{"formula": "Hf1 Na2 Se3", "sg": "C2/m", "xc": "r2SCAN+rVV10", "shear modulus [GPa]": 29, "Young's modulus [GPa]": 71}
{"formula": "ZrN (zirconium(III) nitride)", "sg": "P63/mmc", "case": "(10-12) face", "xc": "DFT-r2SCAN", "surface energy [J/m²]": 2.07}
{"formula": "Ba1 Pb2 Rh3", "sg": "P6/mmm", "case": "neutral vacancy on the Rh sublattice", "xc": "DFT-r2SCAN", "change of the net moment by a vacancy [μB]": 0.00}
{"formula": "La2ZrO5", "sg": "Pnma", "case": "(101) surface", "xc": "DFT-r2SCAN", "surface energy [J/m²]": 0.96}
{"formula": "Al3 Gd2 (0001)", "sg": "R-3m", "xc": "DFT-r2SCAN", "surface energy [J/m²]": 0.72}
{"formula": "Ba2 Br1 Cu1 O2", "sg": "R-3m", "xc": "a fit to the RPA's screening (on r2SCAN's bands)", "inverse range of the screening [Å⁻¹]": 1.22}
{"formula": "Fe3 In1 Sn2 (20-21)", "sg": "P6/mmm", "xc": "DFT-r2SCAN", "surface energy [J/m²]": 1.16}
{"formula": "Ge1 Nd1 Pd2 (101)", "sg": "Pnma", "xc": "RPBE", "adsorption energy of H by RPBE [eV]": -0.32}
{"formula": "Er1 Ni1 Si3", "sg": "Cmmm", "measured": "volume 16.12 Å³/atom (295 K, diffraction)", "xc": "DFT-r2SCAN", "volume [Å³ per atom]": 15.9}
{"formula": "ZnNi4O5", "sg": "C2/m", "xc": "r2SCAN+U", "largest atomic moment [μB]": 1.67, "magnetisation [T]": 0.00, "lead of parallel spins over the best other order [meV per magnetic atom]": -81}
{"formula": "As12 Be8 P4 Si1 Sn7", "sg": "P1", "xc": "r2SCANh", "net moment [μB per atom]": 0.00}
{"formula": "Ag2 S3 Si1", "sg": "P21/c", "xc": "DFT-r2SCAN", "mean electron mass [electron masses]": 0.28}
{"formula": "Sb1 Se4 Te1", "sg": "P2/m", "case": "compare: mixture", "xc": "RPBE", "band gap in RPBE [eV]": 0.00}
{"formula": "Os1 Tc1 Ti2 (111)", "sg": "Fm-3m", "xc": "r2SCAN+rVV10", "surface energy [J/m²]": 3.43}
{"formula": "O4 Se1 Si1 Tb2", "sg": "Pbcm", "xc": "DD-RSH-CAM", "remark": "4f levels left out", "theoretical excess of the least direct gap over the band gap by DD-RSH-CAM [eV]": 0.00}
{"formula": "Hf2 N4 Zr1", "sg": "Pnma", "xc": "DFT-r2SCAN", "net moment [μB per atom]": 0.00}